Computed values

| formula | space group | case | functional | computed band gap [eV] | experimental value |
|---|---|---|---|---|---|
| orthorhombic Na12In2CuAgO8 | Amm2 | - | HSE06 | 0.0 | - |
| Ba2HgFeS4 | P4/mmm | -0.5% biaxial strain in the (110) plane | HSEsol | 0.0 | - |
| rhombohedral ordered Cd0.5Hg0.5S | R3m | - | PBE | 0.2 | - |
| cubic TiO2 | Fd-3m | - | HSE06 | 5.0 | TiO2 (phase not stated): band gap = 3.2 eV |
| orthorhombic LaZrNO2 | Pmma | at 5 GPa | r2SCAN | 1.8 | LaZrNO2 (Pnma) at ambient pressure: band gap = 2.8 eV |
| tetragonal Ca2TiVO6 | P4/mmm | - | HSE03 | 0.0 | - |
| FeOCl-type TiNBr | - | - | r²SCAN+rVV10 | 0.9 | - |
| trigonal Hf2ZrS5Se | P3m1 | biaxially strained by -1.5% in the (0001) plane | r²SCAN+D3(BJ) | 0.6 | - |
| cubic AlN | Fm-3m | - | GW (G0W0 from PBE) | 6.1 | AlN (P63mc): band gap = 5.9 eV |
| orthorhombic Mn3Co2Ni | Cmmm | - | PBEsol | 0.0 | - |
| trigonal HfSSe | P-3m1 | - | B3LYP | 1.2 | - |
| monoclinic NaLaZr2O6 | Cm | - | HSE06@PBE | 5.4 | - |
| tetragonal LaBi2Pb | P4/mmm | - | WC | 0.0 | - |
| monoclinic ordered Hf0.25Zr0.5Ti0.25O2 | P2 | - | B3LYP | 4.8 | - |
| monoclinic GaAl2N3 | Pm | +1% [010] uniaxial strain | LDA | 3.0 | GaAl2N3 (alloy, P63mc): band gap = 4.87 eV (film, optical transmittance and reflectance) |
| trigonal Tl2LiInCl6 | P-3m1 | at 6 GPa | PBE | 3.1 | - |
| hexagonal Mn3Fe3GaBi | P-6m2 | - | AM05 | 0.0 | - |
| Ba2TiPbO6 | P4mm | - | PBE0 | 3.1 | - |
| rhombohedral PbCdSSe | R3m | biaxially strained by +1.5% in the (0001) plane | PBE0 | 1.8 | - |
| monoclinic Nb3AsP2 | Cm | biaxially strained by +1.5% in the (001) plane | PBEsol | 0.0 | - |
| KNa3In2Al2 | P-4m2 | +1% uniaxial strain along [110] | PBEsol | 0.0 | - |
| Sb2SeTe2 | - | free-standing 2D crystal, biaxial strain ε∥ = +0.75% | r2SCAN | 1.0 | - |
| trigonal AuSn | P3m1 | - | revTPSS | 0.0 | AuSn (B8_1, P63/mmc): band gap = 0 eV (a metal, no gap) |
| tetragonal ordered Hf0.25Zr0.75O2 | P-4m2 | - | PBE | 4.1 | - |